Computed values

Experimentally, CaO (Fm-3m) has an electronic permittivity of 3.33 (rocksalt).
Task: estimate the r2SCAN result for rocksalt CaO (at the r2SCAN+rVV10 geometry).
Answer: electronic permittivity 3.53

Task: estimate the PBE+D3 result for NbSe₃ (space group P2₁/m).
Answer: elastic constant C33 110 GPa, elastic constant C44 34.2 GPa and elastic constant C66 21.6 GPa

Task: estimate the mBJ result for PdK₂Se₁₀ (space group Pbam) (at the r2SCAN+rVV10 geometry).
Answer: computed band gap 1.3 eV

Experimentally, AuEuSb (P63/mmc) has a = 4.669, c = 8.486 Å.
Task: estimate the r2SCAN result for AuEuSb (space group P6₃/mmc).
Answer: lattice constant a 4.698 Å and lattice constant c 8.450 Å

Q: What does B3LYP give for KZn4(BO3)3 (space group P2/c) (on the r2SCAN structure)?
A: The computed band gap is 5.0 eV.

Q: What does B3LYP give for Sn₂Mn (space group I4/mcm) (remark: in its own antiferromagnetic order)?
A: The net magnetic moment is 0.0 μB per atom.

Q: What does optB86b-vdW give for FeK₂Ge₃Se₈ (space group P2₁)?
A: The spin moment of Fe is 3.08 μB.

Experimentally, GaSb (F-43m) has a shear modulus of 34.2 GPa (isotropic average of measured elastic constants), a Young's modulus of 85 GPa (polycrystal, 298 K), a Poisson's ratio of 0.248 (isotropic average of measured elastic constants), a C11 of 88.39 GPa (single crystal, 298 K) and a C12 of 40.33 GPa (single crystal, 293 K, ultrasonic).
Task: estimate the rev-vdW-DF2 result for zincblende GaSb (space group F4̄3m).
Answer: isotropic shear modulus 28.9 GPa, isotropic Young's modulus 71.8 GPa, isotropic Poisson's ratio 0.241, elastic constant C11 73.1 GPa, elastic constant C12 32.8 GPa and elastic constant C13 32.8 GPa